Simulation summary

Compound  Space group  System  Functional  Remark  Result  expt.
monoclinic WSSe  Cm  -  PBE+D3(BJ)  -  cell length a 25.59 Å; lattice parameter b 3.214 Å; length of lattice vector c 5.562 Å; β angle of the conventional unit cell 102.4 deg  -
hexagonal indium monosulfide  P6<sub>3</sub>/mmc  atomically thin sheet, 2-layer slab  PBE+D3(BJ)  -  calculated VBM–CBM gap 1.44 eV  bulk InS (orthorhombic, Pnnm): band gap 2.07 eV (4.2 K)
orthorhombic Mo<sub>2</sub>WO<sub>9</sub>  Cmmm  -  PET-OMat-S (machine-learned potential)  doubtful: the cell and its end members may not have kept one structure  energy relative to the composition-weighted average of WO<sub>3</sub> and MoO<sub>3</sub> in their P6/mmm forms 2.934 meV per atom  -
Mn3Sn  P63/mmc  (0001) surface, 4.3 Å film  DFT-LDA  -  net magnetic moment μ 2.36 Bohr magnetons per atom  -
(100) orthorhombic cuprous aluminate surface  Pna2<sub>1</sub>  10.4 Å thick  PBEsol+U  -  ionisation energy 5.67 eV  -
trigonal HfSSe  P3m1  atomically thin sheet, 5-layer slab  PBE+D3(BJ)  doubtful  ionisation energy 5.63 eV  -
monoclinic W<sub>2</sub>SSe<sub>3</sub>  C2/m  -  DFT-LDA  doubtful: it includes the strain energy of another functional's geometry  ΔH<sub>f</sub> -0.71 eV/atom  -
rock-salt ZrN  Fm-3m  O substituting for N, 1 in 16  r2SCAN meta-GGA  -  cell length a 4.590 Å; mean distance between the dopant and its 6 nearest neighbours 2.390 Å; atomic volume change ΔΩ/Ω<sub>0</sub> 0.169 %  -
(110) cubic lithium antimonide surface  Fm-3m  9.3 Å thick  HSEsol  -  ionisation energy 4.19 eV  Li3Sb (α, Na3As type, P63/mmc): ionisation energy 3.9 eV (photoemissive threshold)
(100) orthorhombic TiPtSiGe surface  Pmn2<sub>1</sub>  3.7 Å thick  DFT (PBE)  -  E<sub>surf</sub> 1.25 J/m2  -
2H-MoTe2  P63/mmc  S substituting for Te, 1 in 16  PBE0@PBE  -  calculated largest energy gap near the Fermi level 1.712 eV; calculated occupied-unoccupied gap 1.712 eV  undoped MoTe2 (2H (alpha), P63/mmc): band gap 0.96 eV (77 K, scanning tunneling spectroscopy)
RuCuGa4  Pmmm  Pt substituting for Ru, 1 in 4  PET-OMAD-S (machine-learned potential)  -  substitutional energy -0.87 eV  -
(001) rutile-type zirconium dioxide surface  P4<sub>2</sub>/mnm  4.8 Å thick  DFT (PBEsol)  -  E<sub>surf</sub> 2.17 J/m2  ZrO2 (amorphous): mean surface energy 0.7 J/m² (surface enthalpy, derived from calorimetric data)
rhombohedral nickel(II) bromide  R-3m  atomically thin sheet, 1 monolayer  DFT-LDA  doubtful: it includes the strain energy of another functional's geometry  ΔH<sub>f</sub> -0.54 eV/atom  -
orthorhombic Hf<sub>2</sub>ZrTiO<sub>8</sub>  C222  -  DFT (PBEsol)  -  cell length a 5.557 Å; lattice parameter b 10.35 Å; length of lattice vector c 5.566 Å  -
(11-20) rhombohedral HgSnCO surface  R3m  7.2 Å thick  r2SCAN meta-GGA  -  calculated smallest valence-to-conduction band gap at the same k-point 0.911 eV  -